First-principles data

Formula & Space group & Case & Method & Result & observed \\
\hline
rock-salt calcium monosulfide & Fm-3m, cubic & ε$_{biax}$ = +1.5% in the (001) plane & DFT-PBEsol & Poisson's ratio (Hill average) 0.211; longitudinal speed of sound in a polycrystal 6.440 km/s; transverse speed of sound in a polycrystal 3.898 km/s; elastic Debye temperature 451.8 K & - \\
zinc-blende GaAs & F-43m & - & DFT-PBEsol & Poisson's ratio (Hill average) 0.243; Vickers hardness (empirical estimate) 6.534 GPa; longitudinal speed of sound in a polycrystal 4.905 km/s; transverse speed of sound in a polycrystal 2.858 km/s; elastic Debye temperature 333.5 K & Poisson's ratio 0.24, Knoop hardness 7.5 GPa (sphalerite, single crystal, 25 g load, varies with orientation), longitudinal speed of sound 5.15 km/s (acoustic velocity for backward Brillouin scattering), transverse speed of sound 3.35 km/s (single crystal, 300 K, piezoelectrically active shear mode), Debye temperature 344 K (zincblende, 300 K) \\
WMoIrCu & Pmm2 & - & DFT-PBEsol & Poisson's ratio (Hill average) 0.320; longitudinal speed of sound in a polycrystal 5.391 km/s; transverse speed of sound in a polycrystal 2.773 km/s; elastic Debye temperature 382.8 K & - \\
rock-salt lithium fluoride & - & - & DFT-PBEsol & Poisson's ratio (Hill average) 0.209; longitudinal speed of sound in a polycrystal 7.377 km/s; transverse speed of sound in a polycrystal 4.474 km/s; elastic Debye temperature 735.4 K & Poisson's ratio 0.216 (rock salt, 295 K, adiabatic, Hill average from single-crystal constants, ultrasonic pulse), longitudinal speed of sound 7.2 km/s (298 K), transverse speed of sound 4.31 km/s, Debye temperature 740 K (value at 0 K) \\
NaCl-type sodium iodide & - & - & DFT-PBE & Poisson's ratio (Hill average) 0.267; longitudinal speed of sound in a polycrystal 2.715 km/s; transverse speed of sound in a polycrystal 1.530 km/s; elastic Debye temperature 155.2 K & Poisson's ratio 0.28 (single crystal, 300 K, isotropic average of handbook single-crystal elastic constants), longitudinal speed of sound 2.731 km/s (NaCl structure, polycrystal, derived from elastic constants and density, VRH average), transverse speed of sound 1.518 km/s (NaCl structure, polycrystal, derived from elastic constants and density, VRH average), Debye temperature 164 K (rocksalt, calorimetric, low-temperature limit) \\
FeSi-type AlPd & - & - & DFT-PBEsol & Poisson's ratio (Hill average) 0.312; longitudinal speed of sound in a polycrystal 5.815 km/s; transverse speed of sound in a polycrystal 3.038 km/s; elastic Debye temperature 417.2 K & - \\
antifluorite dilithium oxide & - & - & DFT-PBE & Poisson's ratio (Hill average) 0.168; longitudinal speed of sound in a polycrystal 9.214 km/s; transverse speed of sound in a polycrystal 5.822 km/s; elastic Debye temperature 944.0 K & - \\
zinc-blende boron nitride & - & - & DFT-PBEsol & Poisson's ratio (Hill average) 0.123; Vickers hardness (empirical estimate) 58.62 GPa; longitudinal speed of sound in a polycrystal 16.04 km/s; transverse speed of sound in a polycrystal 10.52 km/s; elastic Debye temperature 1901 K & Poisson's ratio 0.121 (cubic, 298 K, isotropic aggregate average from single-crystal elastic constants), Knoop hardness 44.13 GPa (cubic, abrasive grain), longitudinal speed of sound 16420 m/s (zincblende, orientational average, from measured elastic moduli), transverse speed of sound 11200 m/s (zinc blende, orientational average, inelastic X-ray scattering), Debye temperature 1700 K (zincblende, derived from infrared spectrum, infrared spectroscopy) \\